{"formula": "Ti6In2O", "sg": "Fm-3m", "xc": "HSE06", "electron band mass [mₑ]": 0.43}
{"formula": "Tl4ZrSe4", "sg": "#12", "xc": "r2SCAN+rVV10", "volume [Å³ per atom]": 28.6, "measured": "Tl4ZrSe4 (P-1): volume 28.50 Å³/atom (296 K, diffraction)"}
{"formula": "SnSi7C2", "sg": "Cm", "xc": "v2-sregTM", "density of electronic states g(E) within roughly 0.4 eV on either side of the Fermi level [states/eV per atom]": 0.058}
{"formula": "BaGa2Ge2", "sg": "Cmcm", "case": "(010) surface, 10.7 Å film", "xc": "HSE06", "calculated VBM–CBM gap [eV]": 0.00}
{"formula": "Y8As3Te4Se", "sg": "#166", "case": "neutral vacant yttrium site (Va_Y) (next to 3 As and 3 Te), pure-element reservoirs, 32-atom supercell", "xc": "r2SCAN", "remark": "doubtful", "E_form [eV]": 2.23}
{"formula": "(001) Ra2GeO4 surface", "sg": "#139", "case": "13.3 Å thick film", "xc": "r2SCAN+D3(BJ)", "surface energy σ [J m⁻²]": 0.43}
{"formula": "ZrTaIr2", "sg": "#123", "case": "ruthenium replacing iridium (Ru_Ir), site fraction 1/16", "xc": "PBEsol", "substitution energy E_sub [eV]": 0.58}
{"formula": "CaAgGa4", "sg": "C2/m", "case": "(110) surface, 5.1 Å film", "xc": "TM", "E_vac − EF [eV]": 3.66}
{"formula": "(100) BaIrNiSi2 surface", "sg": "#119", "case": "4.0 Å thick film", "xc": "HSE06", "E_vac − EF [eV]": 4.24}
{"formula": "Ta2VO6", "sg": "#136", "case": "molybdenum replacing tantalum (Mo_Ta), site fraction 1/8", "xc": "r2SCAN+rVV10", "remark": "not the ground state", "total spin magnetic moment of the cell [Bohr magnetons]": 11, "largest local spin magnetic moment μ_spin [Bohr magnetons]": 2.076}
{"formula": "Zr3SSe5", "sg": "P3m1", "case": "neutral O interstitial, 36-atom cell", "xc": "DD-RSH-CAM", "calculated largest Eg near the Fermi energy [eV]": 0.727, "calculated ε(lowest unoccupied) − ε(highest occupied) [eV]": 0.727}
{"formula": "Cd2HgSTe2", "sg": "#119", "xc": "HISS", "calculated largest Eg near the Fermi energy [eV]": 1.138, "calculated ε(lowest unoccupied) − ε(highest occupied) [eV]": 1.138}
{"formula": "LaAuBi2", "sg": "#129", "case": "nickel replacing gold (Ni_Au), site fraction 1/8", "xc": "PET-OMat-S (machine-learned potential)", "substitution energy E_sub [eV]": 0.66}
{"formula": "Ti5Rh3", "sg": "#193", "case": "neutral vacant rhodium site (Va_Rh), cell size N_atoms = 32", "xc": "r2SCAN", "mean outward relaxation of the nearest neighbours around the defect [angstrom]": -0.012, "maximum displacement of a host atom from its unrelaxed position [angstrom]": 0.282}
{"formula": "Rh2CuAl", "sg": "#225", "case": "platinum replacing copper (Pt_Cu), site fraction 1/8", "xc": "PBEsol", "density of electronic states g(E) within roughly 0.4 eV on either side of the Fermi level [states/eV per atom]": 0.916}
{"formula": "ZrSnS3Se", "sg": "#31", "case": "neutral tin interstitial (Sn_i), pure-element reservoirs, 24-atom supercell", "xc": "mBEEF", "remark": "doubtful: it includes the strain energy of another functional's geometry", "E_form [eV]": 0.33}
{"formula": "Mg5CdGa2", "sg": "#38", "xc": "PET-OMat-S (machine-learned potential)", "Voigt–Reuss–Hill shear modulus [GPa]": 15.54, "aggregate Young's modulus Y (VRH) [GPa]": 41.58, "largest normal-mode wavenumber at the simulation cell's Brillouin-zone center [1/cm]": 260.6, "ν (Hill average)": 0.338, "longitudinal acoustic velocity (polycrystalline average) [km/s]": 4.141, "polycrystalline shear wave velocity [km/s]": 2.049}
{"formula": "V2Pd2C", "sg": "#166", "xc": "HSE12s", "calculated VBM–CBM gap [eV]": 0.00}
{"formula": "ordered inverse spinel Zn2TiO4", "case": "copper replacing zinc (Cu_Zn) (6-fold site), site fraction 1/8", "xc": "LDA", "remark": "doubtful", "calculated largest Eg near the Fermi energy [eV]": 1.016, "measured": "undoped Zn2TiO4 (cubic inverse spinel, Fd-3m): optical gap 3.56 eV (direct Tauc plot, phase assigned within multiphase powder, diffuse reflectance Tauc plot)"}
{"formula": "AlB3N4", "sg": "R3m", "case": "(11-20) surface, 6.7 Å film", "xc": "r2SCAN+D4", "remark": "doubtful: it includes the strain energy of another functional's geometry", "surface energy σ [J m⁻²]": 1.73}
{"formula": "TaW6Mo", "sg": "#65", "case": "lead replacing molybdenum (Pb_Mo), site fraction 1/4", "xc": "BEEF-vdW", "remark": "doubtful: it includes the strain energy of another functional's geometry", "substitution energy E_sub [eV]": 3.75}
{"formula": "BaPdP", "sg": "#198", "case": "neutral carbon at an interstitial site (C_i), pure-element reservoirs, 24-atom supercell", "xc": "MACE-MPA-0 (machine-learned potential)", "E_form [eV]": 2.10}
{"formula": "KOsOBr4", "sg": "#12", "xc": "rVV10", "density of electronic states g(E) within roughly 0.2 eV on either side of the Fermi level [states/eV per atom]": 0.840, "spin polarization near EF [%]": -22.56, "largest local spin magnetic moment μ_spin [Bohr magnetons]": 0.240}
{"formula": "Pt2Zn4AlSi", "case": "(11-20) thin film, slab thickness of about 10 Å, indexed in the ordered cell, Pt atoms nearest the surface replaced with Ni", "xc": "PBEsol", "E_vac − EF [eV]": 4.71}